Simulation summary

Al3Mg in Pm-3m by PBEsol -> ωln 23.7 meV, λL (clean limit) 24 nm, coherence length ξ of the defect-free superconductor 3014 nm, λep⟨(ħω)²⟩ 281 meV²
TaSmC2 in R-3m by r²SCAN -> ΔHf -0.48 eV per atom
CuPd2Li in P4/mmm by r²SCAN -> minimum eigenvalue of the electron-phonon resistivity tensor ρe-ph at 300 K 3.53 uOhm cm, ρ_max/ρ_min over crystal directions 1.14, Ziman resistivity ρe-ph at T = 77 K (r²SCAN) 0.68 uOhm cm, temperature coefficient of resistivity (TCR) due to electron-phonon scattering at 300 K, calculated with r2SCAN 0.36 % per K, τ_Drude (300 K, r2SCAN) 42.3 fs, plasma energy ħω_p (r2SCAN) 5.49 eV
BeBaS2 in C2/c by r²SCAN -> cell volume per atom 22.6 Å^3/atom
Cu3AsS4 in Pmn21 by r²SCAN+rVV10 -> ΔHf -0.28 eV per atom; vs experiment: formation enthalpy = -172.2 kJ/mol, or -0.2231 eV/atom (powder, 298 K, EMF)
AgPt2B in P-6m2 by r²SCAN -> crystallographic density Dx 15.14 g/cc, electronic density of states at the Fermi level N(EF) 0.466 per eV per atom
HgInBSe4 in I-4 by r²SCAN -> ΔHf -0.38 eV per atom
sulvanite copper niobium sulfide in P-43m by r²SCAN+rVV10 -> crystallographic density Dx 4.25 g/cc, formation energy ΔEcp relative to the most competing phases -28 meV atom⁻¹, atomisation energy per atom 4.62 eV per atom